Calculated properties

At the PET-OMat-S (machine-learned potential) level, HfCo₂Si (P4/mmm, No. 123) shows a volume of 13 Å³/atom.
At the DFT-PBEsol level, a neutral Sn monovacancy (next to 2 S and 4 Se) in a sheet of SnSSe (27-atom supercell, elemental reference states) shows a formation energy of 3.7 eV.
At the r2SCAN+SOC level, a neutral interstitial H atom in ordered W₀.₇₅Mo₀.₂₅Si₂ (C2/m, No. 12) (supercell size: 36 atoms) shows a density of states within about 0.4 eV of the Fermi level of 0.111 states/eV per atom.
According to DFT-PBEsol, a neutral N vacancy (site 3 of 4) in In3GaN4 (P3m1) (32-atom cell) has a mean outward shift of the defect site's first shell of neighbours of -0.004 Å and a largest shift of a host atom of 0.333 Å.
At the DFT-PBE level, the (100) facet of Ba₂Sb (I4/mmm, No. 139) (10.6 Å thick film) shows a density of states within about 0.2 eV of the Fermi level of 0.620 states/eV per atom.
According to DFT-PBEsol, the (100) facet of Ga₃As₂P (I4̄m2, No. 119) (6.0 Å thick film) has an electron affinity of 5.0 eV.
According to vdW-DF-cx, neutral S on the Se site in HfSSe (P3m1, No. 156) ((0001)-oriented, in-plane biaxial strain of +1%, supercell size 27 atoms) has a theoretical widest gap near the Fermi level of 0.739 eV and a theoretical gap between filled and empty levels of 0.739 eV.
According to DFT-r2SCAN, the (110) facet of α-LiFeO2-type LiInO₂ (9.2 Å thick film) has an ionization energy of 5.6 eV.
At the bond-order (force field) level, hexagonal CdSe shows a volume of 28 Å³/atom. As measured, it has a volume of 28.05 Å³/atom (diffraction).
According to HSE06@PBE, the (112̄0) facet of B₂NP (P3m1, No. 156) (5.8 Å thick film) has an electron affinity of 4.0 eV.
At the DFT-r2SCAN level, a Bi atom occupying a Te lattice site (next to 3 W) in WHfS₂Te₂ (P3m1, No. 156) (1 out of 8) shows a density of states within about 0.4 eV of the Fermi level of 0.474 states/eV per atom.
According to PET-OMat-S (machine-learned potential), Co₂NiRuSi₈ (I4/mmm, No. 139) has a bulk modulus of 159 GPa.
According to DFT-PBEsol, a neutral Se monovacancy in Cu₃Se₂ (Cm, No. 8) (supercell size: 30 atoms) has a mean outward shift of the defect site's first shell of neighbours of 0.136 Å and a largest shift of a host atom of 0.442 Å.
At the DFT-PBEsol level, a Bi atom occupying a Ge lattice site in ordered Ge₀.₁₂₅Si₀.₈₇₅ (P3m1, No. 156) (1 out of 4) shows a theoretical gap between filled and empty levels of 0.000 eV.
At the DFT-PBE level, a slab cut parallel to the (001) plane of MgSiO₃ (approx. thickness 7 Å, S instead of the outermost O) shows an ionization energy of 6.0 eV.
According to DFT-PBEsol, a freestanding sheet of GeSb₂SeTe₃ has a lattice constant a of 4.139 Å, a lattice constant b of 7.171 Å, a mean distance to the nearest neighbour of 2.893 Å, a height between the outermost atoms of 10.64 Å and a mean distance from Se to its 6 nearest neighbours of 2.944 Å.
According to SevenNet-l3i5 (machine-learned potential), the (11-20) surface of CaCuP (P63/mmc) (4.0 Å film) has a surface energy of 1.0 J/m2.
At the DFT-r2SCAN level, Sb substituting for Ge in Ge3SiO8 (R-3) (1 in 6) (remark: doubtful) shows a mean distance from the doped site to its 6 nearest neighbours of 2.110 Å.
At the DFT-PBEsol level, the (110) facet of MoC (F4̄3m, No. 216) (11.5 Å thick film) shows a work function of 4.9 eV. Experiment gives MoC (phase not stated) a work function of 3.8 eV.
According to DFT-PBEsol, a neutral interstitial C atom in ZrGa2-type TiAl₂ (supercell size: 36 atoms) has a largest shift of a host atom of 0.088 Å.
According to PET-OMat-S (machine-learned potential), Sn2Re2AsS7 (Cm) (middle pair) (remark: doubtful: it includes the strain energy of another functional's geometry) has an interaction energy of the pair (negative for attraction) of 0.159 eV.
At the DFT-r2SCAN level, the (112̄0) facet of PtAgCu₃ (R3m, No. 160) (4.1 Å thick film) shows a density of states within about 0.2 eV of the Fermi level of 0.612 states/eV per atom.
According to PBE+D3(BJ), Te₅Se (C2, No. 5) has an energy of mixing from Se and Te in the P3121 structure of -3.334 meV/atom.
At the r2SCAN+D4 level, the (010) facet of CsNC (Amm2, No. 38) (14.4 Å thick film) shows an electron affinity of 1.2 eV.